Computed values

## AgTaO3 (R-3c)
HSE06@PBE results
calculated band gap Eg: 3.74 eV

## thiospinel CuTi2S4, +2% biaxial strain in the (001) plane
r2SCAN+rVV10 results
calculated band gap Eg: 0.00 eV
lab value: unstrained CuTi2S4 (Fd-3m): band gap 0 eV (a metal, no gap)

## GeYSbSe4, 2D slab, on the lattice of GeBiSbSe4
HSE06@PBE results
calculated band gap Eg: 1.66 eV

## Fe4STe3 (Pmm2), +2% biaxial strain in the (100) plane
BLYP results
remark: doubtful: it relaxed to a cell whose proportions differ from the given one's by over 8%
calculated band gap Eg: 0.00 eV

## magnesium silicon nitride (MgSiN2) (#156)
B3LYP results
calculated band gap Eg: 3.33 eV
lab value: MgSiN2 (wurtzite-type superstructure, orthorhombic, Pna21): band gap 5.6 eV (powder, X-ray absorption and emission spectroscopy)

## HfTiO4 (Cmmm)
r2SCAN meta-GGA results
calculated band gap Eg: 2.54 eV
lab value: HfTiO4 (orthorhombic, Pbcn): optical gap 3.42 eV (nanostructure, nanocrystalline sputtered film, allowed indirect transition, optical transmission)

## α-zinc phosphide (#137)
DFT-LDA results
calculated band gap Eg: 0.18 eV
lab value: band gap 1.5 eV (tetragonal, direct)

## HfZr2N3 (C2/m), Immm order
DFT (PBEsol) results
calculated band gap Eg: 0.00 eV

## NiClI, 2D slab, +1% biaxial strain in its plane
HSE03 results
calculated band gap Eg: 1.93 eV

## PbZn3Se2Te2 (Pm)
DFT-LDA results
calculated band gap Eg: 0.44 eV

## quartz-type gallium phosphate, -1.5% biaxial strain in the (0001) plane
HSE06@PBE results
calculated band gap Eg: 6.36 eV
lab value: unstrained GaPO4 (P3121): band gap 7.1 eV

## KNaH2Te2 (Pm)
GW (G0W0@PBE) results
calculated band gap Eg: 3.75 eV

## NaSi2N3 (#36)
HSE06 hybrid DFT results
calculated band gap Eg: 5.74 eV

## gallium(II) sulfide (GaS), 2D slab, +2.4% biaxial strain in its plane
PBE0 results
calculated band gap Eg: 3.26 eV

## TiNbRu4Al2 (#123), +2% biaxial strain in the (001) plane
r2SCAN meta-GGA results
calculated band gap Eg: 0.00 eV

## cadmium chromium selenide spinel
DFT (PBEsol) results
calculated band gap Eg: 0.28 eV
lab value: band gap 1.16 eV (20 K)

## zircon-type lutetium orthovanadate, +4.5% uniaxial strain along [001], other dimensions held
HSEsol results
calculated band gap Eg: 4.20 eV
lab value: unstrained LuVO4 (I41/amd): band gap 3.79 eV (normal-incidence reflectance maximum)

## ordered Hf0.5Ti0.5S2 (#164)
r2SCAN+rVV10 results
calculated band gap Eg: 0.56 eV

## Al8Te3Se3S2 (Pm)
PBE+D3(BJ) results
calculated band gap Eg: 0.93 eV

## InAsS2 (#187)
DFT (PBE) results
calculated band gap Eg: 0.00 eV

## NbCoSn (#216), +0.75% biaxial strain in the (001) plane
DFT (PBEsol) results
calculated band gap Eg: 0.98 eV

## ordered Hf0.5Ti0.5SiO4 (#119)
MS2 results
calculated band gap Eg: 3.03 eV

## HfZrO4 (P-4m2)
revPBE results
calculated band gap Eg: 4.31 eV

## zinc-blende cadmium telluride, +1% uniaxial strain along [111], other dimensions held
DFT (PBEsol) results
calculated band gap Eg: 0.60 eV
lab value: unstrained CdTe (F-43m): band gap 1.44 eV (298 K)

## cubic aluminum fluoride, +1.5% uniaxial strain along [001]
DFT (PBEsol) results
calculated band gap Eg: 7.43 eV
lab value: unstrained AlF3 (R-3c): band gap 11.0 eV (approximate value)

## RbH8InN4 (#85)
PBE0@PBE results
calculated band gap Eg: 4.57 eV

## VCrSe2 (#12), +1.2% uniaxial strain along [010]
DFT (PBE) results
calculated band gap Eg: 0.00 eV

## YGe2SbTe5 (#156)
r2SCAN meta-GGA results
calculated band gap Eg: 0.50 eV

## ordered In0.5Ga1.5O3 (#8), -2.4% biaxial strain in the (100) plane, other dimensions held
HSE06@PBE results
calculated band gap Eg: 3.29 eV
lab value: In0.5Ga1.5O3 (alloy, monoclinic beta-Ga2O3 type (dominant), C2/m): band gap 4.55 eV (film)

## aluminum monoxycarbide (Al2CO) (#187)
DFT (PBEsol) results
calculated band gap Eg: 1.79 eV

## YScInN3 (#8), +4.5% shear strain between [001] and [010]
PBEsol0 results
calculated band gap Eg: 2.60 eV

## Nb8CN7 (P-3m1), +4.5% shear strain between [1-100] and [0001]
r2SCAN meta-GGA results
calculated band gap Eg: 0.00 eV